First-principles data

At the DFT-PBEsol level, TlSe-type InTlTe2 (I4/mcm) (remark: doubtful: the cell's symmetry or starting geometry may have kept it from a lower structure) shows a ⟨dNN⟩ of 3.085 Å and a minimum atomic pair distance r_min of 2.979 Å.
According to DFT-PBE, the (110) surface of NbBi (I41md) (5.5 Å film) has a ⟨dNN⟩ of 2.787 Å, a slab thickness between the outermost nuclei of 4.179 Å and a minimum atomic pair distance r_min of 2.587 Å.
According to DFT-PBE, a neutral I vacancy in Ca2NI (R-3m) (28-atom cell, from the pure elements) (remark: doubtful: it includes the strain energy of another functional's geometry) has a defect formation enthalpy ΔHf of 2.74 eV.
According to DFT-PBE, ZrO2 (100) (#137) (9.0 Å thick film) (remark: doubtful: it includes the strain energy of another functional's geometry) has a surface formation energy of 1.32 J/m^2. As measured, ZrO2 (tetragonal, P42/nmc) has a mean surface energy of 0.9 J/m² (nanostructure, surface enthalpy, nanocrystalline samples, area from XRD crystallite size, oxide melt solution calorimetry).
At the MEAM (force field) level, SiC (11-20) (#187) (7.7 Å thick film) shows a surface formation energy of 3.32 J/m^2. In experiments on SiC (phase not stated), the mean surface energy is 2.8 J/m² (ceramic).
At the DFT-PBE level, substitutional Zn on the Au site (site 2 of 3) in Au5CuSn6 (#164) (x_Zn = 6.67%) shows a DOS within ~0.4 eV of EF of 0.332 states/eV per atom.
According to PBE+D3(BJ), a sheet of BiSbSe2Te (R3m) (2 layers) has a mh* (harmonic average over directions) of 0.427 m_0.
At the DFT-PBE level, the (11-20) surface of GaBNP (R3m) (8.0 Å film) shows a ⟨dNN⟩ of 1.726 Å, a slab thickness between the outermost nuclei of 6.880 Å and a minimum atomic pair distance r_min of 1.418 Å.
According to DFT-PBEsol, Li2TaNbO6 (#146) has a GH of 79.28 GPa, a Young's modulus (Voigt–Reuss–Hill average) of 195.9 GPa, an enthalpy of mixing ΔH_mix from the R3c end members LiNbO3 and LiTaO3 of 1.799 meV per atom, a Poisson's ratio (Hill) of 0.236, a speed of sound (longitudinal, polycrystalline) of 6.149 km s⁻¹ and a polycrystalline transverse sound velocity of 3.616 km s⁻¹.
According to PET-OMAD-S+D3(BJ) (machine-learned potential), Li9Bi2Sb (Immm) has a bulk modulus B of 35 GPa.
According to r2SCAN0, ZrTiO4 (#51) has a computed E_gap of 4.64 eV. As measured, ZrTiO4 (alloy, Pbcn) has a band gap of 3.65 eV (diffuse reflectance at room temperature).
At the PET-OMat-S (machine-learned potential) level, a neutral N vacancy (site 7 of 8) in Al3B5N8 (Cm) (32-atom cell, from the pure elements) shows a defect formation enthalpy ΔHf of 5.33 eV.